Simulation summary

Task: estimate the HSE result for orthorhombic caustic soda.
Answer: calculated bandgap 4.8 eV

Task: estimate the HSE result for tetragonal BiThGeTaO₈ (#82).
Answer: mean atomic volume 13 A^3/atom

Q: What does r2SCAN+U+rVV10 give for trigonal MnMoBr₆ (#149)?
A: The maximum local magnetic moment is 4.32 μB, the saturation magnetization is 0.37 T, the modulus of the electron spin polarization P(E_F) is 100 % and the magnetic energy difference ΔE = E_other − E_FM (lowest-energy other order) is 26.1 meV per magnetic atom.

Task: estimate the r²SCAN result for rhombohedral Ba₂SrV₂O₈ (#166).
Answer: mean atomic volume 15 A^3/atom

Q: What does HSE give for spinel dicobalt titanate (#227)?
A: The magnetic moment per atom is 0.9 Bohr magnetons per atom.

Task: estimate the r²SCAN result for orthorhombic KAuSe₂ (#71).
Answer: density 5.84 g/cc, signed distance to the hull of all other phases (positive above) 95 meV/atom and cohesive energy 2.94 eV atom⁻¹

Q: What does r2SCAN+rVV10 give for tetragonal La₂O₂F (#129)?
A: The density is 5.44 g/cc, the signed distance to the hull of all other phases (positive above) is 28 meV/atom, the cohesive energy is 6.75 eV atom⁻¹ and the total density of states (TDOS) at E_F is 0.23 per eV per atom.

Task: estimate the r²SCAN result for hexagonal LaCu₄Zn (#187).
Answer: incompressibility 102 GPa

Q: What does r²SCAN give for orthorhombic Ba₂LaVO₆ (#36) (non-spin-polarized)?
A: The mean atomic volume is 18 A^3/atom.

Experiment gives CaAlTaO5 (P21/c) a volume of 12.47 Å³/atom (170 K, diffraction).
Task: estimate the HSE result for titanite-type CaAlTaO₅.
Answer: mean atomic volume 13 A^3/atom

Q: What does r²SCAN give for rhombohedral FeCo₃NiAl₃ (#166)?
A: The mean atomic volume is 12 A^3/atom.

Task: estimate the r2SCAN+U result for hexagonal MnV₂O₇ (#176).
Answer: pressure increase per kelvin at constant volume and 300 K from r2SCAN+U 0.42 MPa/K

Q: What does r2SCAN+rVV10 give for tetragonal LuYPd₂Bi₂ (#115)?
A: The magnetic moment per atom is 0.0 Bohr magnetons per atom.

Q: What does r²SCAN give for orthorhombic TlBaCuS₃ (#63)?
A: The heat of formation is -0.9 eV atom⁻¹.

Task: estimate the r²SCAN result for cubic MgNi₂O₄ (#227).
Answer: magnetic moment per atom 0.3 Bohr magnetons per atom

Task: estimate the r²SCAN result for tetragonal Co₂ZnGa (#139).
Answer: heat of formation -0.1 eV atom⁻¹

Q: What does r²SCAN give for orthorhombic BaAu₂Se₂ (#69)?
A: The heat of formation is -1.0 eV atom⁻¹.

Task: estimate the PBEsol+DMFT at 600 K, paramagnetic result for cubic Ac₂CoMnO₆ (#225) (double counting: following, kelvin: 600).
Answer: paramagnetic DMFT band gap 2.5 eV, maximum persistent local magnetic moment along one axis in the paramagnetic state (DMFT) 3.0 μB and maximum instantaneous local moment along a single axis (DMFT) 3.17 μB

Q: What does r2SCAN+rVV10 give for CsPt (P63/mmc)?
A: The shear elastic modulus is 12 GPa and the E is 33 GPa.

Task: estimate the r²SCAN result for hexagonal YMn₆Sn₅Ge (#187).
Answer: heat of formation -0.2 eV atom⁻¹

Task: estimate the r2SCAN+U result for triclinic Li₃MnNbO₅ (#2).
Answer: mean atomic volume 10 A^3/atom

Task: estimate the GGA-PBE result for jervisite (NaScSi₂O₆).
Answer: heat of formation -2.9 eV atom⁻¹

Task: estimate the HSEsol result for hexagonal KNbS₂ (#194).
Answer: calculated direct band gap 1.62 eV and density 4.23 g/cc

Task: estimate the r2SCAN+U result for MnCl3 (Fddd).
Answer: magnetic moment per atom 0.0 Bohr magnetons per atom